First-principles data

According to PET-OMAD-S (machine-learned potential), BaSe₃ (space group P-42₁m, tetragonal) has a bulk modulus of 35 GPa.
According to PET-OMAD-S (machine-learned potential), NbTiMo₂ (space group Fm-3m, cubic) has a bulk modulus of 180 GPa.
In experiments on BN (F-43m), the bulk modulus is 400 GPa (zinc blende, Brillouin scattering). According to PBEsol, c-BN has a bulk modulus of 387 GPa.
At the LDA level, Co₃OsAl₄ (space group Im-3m, cubic) shows a bulk modulus of 221 GPa.
At the PET-OMAD-S (machine-learned potential) level, RuSiO₄ (space group I4₁md, tetragonal) shows a bulk modulus of 275 GPa.
In experiments on NbC (Fm-3m) at ambient pressure, the bulk modulus is 320 GPa (298 K, isothermal). According to PET-OMAD-S (machine-learned potential), cubic NbC (at 5 gigapascals) has a bulk modulus of 290 GPa.
Experimentally, BeSe (zinc blende (B3), F-43m) at ambient pressure has a bulk modulus of 92.2 GPa (powder, 300 K). According to PET-OMAD-S (machine-learned potential), B3 BeSe (at 8 gigapascals) has a bulk modulus of 107 GPa.
According to SevenNet-0 (machine-learned potential), CuTaW₂ (space group P4mm, tetragonal) has a bulk modulus of 224 GPa.